Calculated properties

1. Sr2CuSbO6 in Fm-3m: PBE+U magnetic moment 0.00 Bohr magnetons per atom
2. AlCo8Ta3 in No. 156: DFT-PBE magnetic moment 0.07 Bohr magnetons per atom
3. NbV in Pm-3m, on the lattice of NbW: PBE+SOC (remark: doubtful) magnetic moment 0.00 Bohr magnetons per atom
4. CdMnSSe in No. 8: SCAN magnetic moment 1.25 Bohr magnetons per atom
5. CrF5Ga in No. 71, (010) biaxial strain, ε = +3%: DFT-PBEsol magnetic moment 0.57 Bohr magnetons per atom
6. S4SnV in No. 164: optB88-vdW magnetic moment 0.17 Bohr magnetons per atom
7. AsMnNa in No. 129, (110) biaxial strain, ε = +1.2%: TASK magnetic moment 0.00 Bohr magnetons per atom
8. FeMn2Ni3 in No. 47, sheared by +4.5% between the [010] and [100] axes: DFT-PBEsol magnetic moment 1.90 Bohr magnetons per atom
9. Ag3Co3Fe2 in No. 99, [001] axis strained uniaxially by +1.5%: r²SCAN+rVV10 magnetic moment 1.42 Bohr magnetons per atom
10. Br2Co, sheet: DFT-HSE06 magnetic moment 1.00 Bohr magnetons per atom
11. As12Fe4Na in No. 204: DFT-PBE magnetic moment 0.17 Bohr magnetons per atom
12. CuSSeV in No. 25, (001) biaxial strain, ε = +1%: AM05 magnetic moment 0.50 Bohr magnetons per atom
13. FePtPdNi in R3m, +1% biaxial strain in the (10-10) plane: vdW-DF-cx magnetic moment 0.99 Bohr magnetons per atom
14. Co3Cu2 in No. 164: DFT-r2SCAN magnetic moment 1.03 Bohr magnetons per atom
15. Li4Mn3NiO8 in No. 166: WC (remark: not the ground state) magnetic moment 0.44 Bohr magnetons per atom
16. SrFe2SnO6 in P4/mmm, at 8 GPa: DFT-PBEsol magnetic moment 0.62 Bohr magnetons per atom
17. CrHf4NbN6 in P-3m1, -1.2% uniaxial strain along [0001]: HSEsol magnetic moment 0.17 Bohr magnetons per atom
18. CoMnSn2 in No. 225, (111) biaxial strain, ε = -2.4%: LAK (remark: not the ground state) magnetic moment 0.88 Bohr magnetons per atom
19. B8Fe3Ta7 in No. 191: DFT-PBE magnetic moment 0.09 Bohr magnetons per atom
20. rutile-type F2Mn, (001) biaxial strain, ε = +3.6%: SCAN (remark: not the ground state) magnetic moment 1.67 Bohr magnetons per atom
21. H2NiO2 in No. 164: PBE+D2 magnetic moment 0.40 Bohr magnetons per atom
22. GeNi3O4 in No. 8, [001] axis strained uniaxially by +1%: rev-vdW-DF2 magnetic moment 0.47 Bohr magnetons per atom
23. Fe6Ge3LiSi in No. 160: DFT-PBEsol magnetic moment 0.98 Bohr magnetons per atom
24. CsNdO6Ti2 in No. 123: DFT-PBE magnetic moment 0.30 Bohr magnetons per atom
25. RuV2NbO8 in Cm, +1.5% uniaxial strain along [001]: DFT-PBE magnetic moment 0.09 Bohr magnetons per atom
26. MgNi4O6 in No. 63: DFT-r2SCAN magnetic moment 0.55 Bohr magnetons per atom
27. CoCuNi in No. 107, [110] axis strained uniaxially by +1%: DFT-PBE magnetic moment 0.74 Bohr magnetons per atom
28. CoFe4Mn3 in No. 12, [100] axis strained uniaxially by +2%: DFT (LDA) magnetic moment 1.65 Bohr magnetons per atom
29. BaBiMn2Sb in No. 156: DFT-r2SCAN magnetic moment 0.00 Bohr magnetons per atom
30. ClMn2P in No. 187, fixed Mn2AsCl cell: DFT-HSE06 magnetic moment 0.00 Bohr magnetons per atom
31. Mn2Sb in No. 129, AFM, alternating (110) planes: DFT-PBEsol magnetic moment 0.52 Bohr magnetons per atom; vs experimental value: Mn2Sb (P4/nmm): saturation moment per atom = 0.624 μB
32. FeCoPtNi in Pmmm, +1.6% uniaxial strain along [001]: DFT-PBEsol magnetic moment 1.39 Bohr magnetons per atom; vs experimental value: unstrained FeCoPtNi (alloy, Fm-3m): saturation moment per atom = 1.452 μB (50 K, isothermal magnetization)